Simulation summary

r²SCAN run on Nb2VAu in P4/mmm, (110) surface, 9.1 Å film finished: DOS near EF (about ±0.2 eV) = 0.928 states/eV per atom
PBEsol run on VSe in Pnma finished: average volume per atom = 15.2 Å3/atom [lab value: VSe (P63/mmc): volume 16.59 Å³/atom (diffraction)]
r²SCAN run on Ag2CuSnSe4 in I-42m finished: DOS near EF (about ±0.2 eV) = 0.552 states/eV per atom
r²SCAN run on BaAlGe in P-6m2, neutral Ge-on-Al antisite, 24-atom cell, from the pure elements (remark: doubtful: it includes the strain energy of another functional's geometry) finished: defect formation enthalpy ΔHf = 0.07 eV
r²SCAN run on Ca4PAsBr2 in P2/m, Se substituting for Br (site 2 of 2), 1 in 8 finished: calculated largest spacing between adjacent energy levels near the Fermi level = 1.462 eV, calculated highest occupied to lowest unoccupied eigenvalue gap = 0.047 eV
PBEsol run on Sc2AsSb in P63/mmc, Sn substituting for Sb, 1 in 8 finished: DOS near EF (about ±0.4 eV) = 0.362 states/eV per atom
PBEsol run on YVGe(100) surface in P4/nmm, 9.6 Å thick film finished: surface energy σ = 1.76 J m-2
MS-B86bl run on M-YTaO4 in C2/c, V substituting for Ta, 1 in 4 finished: calculated largest spacing between adjacent energy levels near the Fermi level = 3.011 eV, calculated highest occupied to lowest unoccupied eigenvalue gap = 3.011 eV [lab value: undoped YTaO4 (C2/c): band gap 5.0 eV (transmittance)]
r2SCAN+D3(BJ) run on SrCdSbBr in R3̄m, selenium atom occupying an antimony lattice site, 1 out of 8 (remark: doubtful: the moment doesn't fit the electron count, so bands are partly filled on this k-mesh) finished: net μ_spin per cell = 0.706 Bohr magnetons, maximum local spin moment = 0.043 Bohr magnetons
r²SCAN run on Ca6Mg2O in Fm-3m, (111) surface, 5.8 Å film finished: surface energy σ = 0.64 J m-2
PBEsol run on cation-ordered rock-salt lithium orthoniobate, hafnium atom occupying a niobium lattice site, 1 out of 4 finished: calculated largest spacing between adjacent energy levels near the Fermi level = 3.844 eV, calculated highest occupied to lowest unoccupied eigenvalue gap = 0.000 eV
HSE06 run on Ta₅Mo₄Co, (110) thin film, around 9 Å in thickness finished: calculated VBM–CBM gap = 0.00 eV
r²SCAN run on Ti₃TaGe₂Si₆ in C222 finished: DOS near EF (about ±0.4 eV) = 0.269 states/eV per atom
PBEsol run on Au₂Ag₃In₂ in C2/m finished: frequency of the lowest Γ-point optical mode (negative values denote imaginary frequencies) = 51.87 cm⁻¹
TASK run on LaScV₂O₈ in I4̄m2 (remark: doubtful) finished: harmonic mean of the directional hole effective masses = 1.533 m0
HSE06 run on TiV₃Ru₈Ni₄ in I4/mmm finished: average volume per atom = 12.5 Å3/atom
LDA+U run on FePb2C6N6 in P-3 (remark: doubtful: it relaxed to a cell whose proportions differ from the given one's by over 8%) finished: average volume per atom = 15.3 Å3/atom
SevenNet-0 (machine-learned potential) run on kesterite-type CZTSe, scandium atom occupying a tin lattice site, 1 out of 5 finished: substitution energy E_sub = -2.36 eV
PET-MAD-S 1.6 (machine-learned potential) run on Ta₂Ru₅Al₃ in P1̄, mercury atom occupying an aluminum lattice site (site 1 of 2), 1 out of 9 finished: substitution energy E_sub = 3.23 eV
LDA run on VNi₃Se₄ in P4̄3m, platinum atom occupying a nickel lattice site, 1 out of 12 (remark: doubtful: it includes the strain energy of another functional's geometry) finished: substitution energy E_sub = 0.41 eV
Hartree-Fock run on Cd₇STe₆ in R3m finished: calculated largest spacing between adjacent energy levels near the Fermi level = 6.551 eV, calculated highest occupied to lowest unoccupied eigenvalue gap = 6.551 eV
MACE-MPA-0 (machine-learned potential) run on BaLaTe₂(112̄0) surface in R3̄m, 11.6 Å thick film finished: surface energy σ = 0.57 J m-2
r2SCAN-L run on LaScPd6 in P4/mmm, neutral La vacancy, 32-atom cell, from the pure elements (remark: doubtful: it includes the strain energy of another functional's geometry) finished: defect formation enthalpy ΔHf = 4.29 eV
HISS run on magnesium orthosilicate in Fddd finished: calculated VBM–CBM gap = 7.13 eV [lab value: Mg2SiO4 (forsterite, Pnma): band gap 8.7 eV (300 K, normal-incidence specular reflectance)]
HSE06 run on Ni2Si3 in P63/mmc, neutral Si vacancy (6-fold site), 40-atom cell finished: DOS near EF (about ±0.4 eV) = 0.266 states/eV per atom
PBEsol run on Ca₅Pd₂Ge in Fmmm, nickel atom occupying a palladium lattice site, 1 out of 8 finished: DOS near EF (about ±0.4 eV) = 0.532 states/eV per atom
HSE06 run on Rb₅H₃Cl₂(010) surface in C2/m, 6.5 Å thick film (remark: doubtful: the cells may differ in a second way, such as a distortion that only some of them made, so their differences needn't come from the stated change) finished: ionization energy = 4.05 eV
r2SCAN+rVV10 run on 1T-tantalum ditelluride in P3̄m1 finished: DOS near EF (about ±0.2 eV) = 0.574 states/eV per atom, Fermi velocity averaged over the Fermi surface = 5.206 10⁵ m/s
HSE06 run on Mg₂ScPd(110) surface in F4̄3m, 7.1 Å thick film finished: DOS near EF (about ±0.2 eV) = 0.582 states/eV per atom
r²SCAN run on strontium scandate in Cmcm, potassium atom occupying a strontium lattice site, 1 out of 6 finished: net μ_spin per cell = 1 Bohr magnetons, maximum local spin moment = 0.391 Bohr magnetons
r²SCAN run on Tl₂CrF₆(101̄1) surface in P3̄m1, 10.4 Å thick film finished: maximum local spin moment = 1.744 Bohr magnetons
HISS+SOC run on Ir2Rh3 in P21/m, (010) surface, 3.8 Å film (remark: doubtful: it includes the strain energy of another functional's geometry) finished: surface energy σ = 2.98 J m-2